Calculated properties

Calculations on covellite CuS with DFT (PBE) yield a mean atomic volume of 17 Å^3/atom. When CuS (P63/mmc) is measured, the volume is 16.96 Å³/atom (295 K, diffraction).

Calculations on AlB2-type LuB2 (space group P6/mmm) with r²SCANh yield a mean atomic volume of 11 Å^3/atom. In the lab, it shows a volume of 11.26 Å³/atom (diffraction).

Calculations on cubic Laves phase LaPt₂ with r²SCANh yield a mean atomic volume of 20 Å^3/atom. Experiment gives it a volume of 19.43 Å³/atom (diffraction).

Calculations on spinel ZnGa₂O₄ with revPBE yield a mean atomic volume of 11 Å^3/atom.

With DFT (PBEsol), we obtain for Cs₂AgBiBr₆ double perovskite a mean atomic volume of 35 Å^3/atom.

Calculations on chalcopyrite CdSiAs2 (space group I-42d) with DFT (PBEsol) yield a mean atomic volume of 24 Å^3/atom.

With AM05, we obtain for rock salt RbI a mean atomic volume of 52 Å^3/atom. Experiment gives it a volume of 49.21 Å³/atom (diffraction).

With optB86b-vdW, we obtain for Na₂CdGe₂S₆ (space group No. 9) a mean atomic volume of 24 Å^3/atom. In experiments on it, the volume is 23.99 Å³/atom (296 K, diffraction).

Calculations on Pb3Bi2S6 (space group Cmcm) with revTPSS yield a mean atomic volume of 26 Å^3/atom. In the lab, it shows a volume of 25.89 Å³/atom (diffraction).

With PBE+D3, we obtain for AgI (space group F-43m) a mean atomic volume of 34 Å^3/atom. Experiment gives it a volume of 34.31 Å³/atom (diffraction).

With optB86b-vdW, we obtain for FeBr₂ (space group No. 164) a mean atomic volume of 24 Å^3/atom. In experiments on it, the volume is 25.63 Å³/atom (293 K, diffraction).

With SCAN, we obtain for Cu₂CdSiS₄ (space group No. 31) a mean atomic volume of 19 Å^3/atom. When it is measured, the volume is 19.24 Å³/atom (diffraction).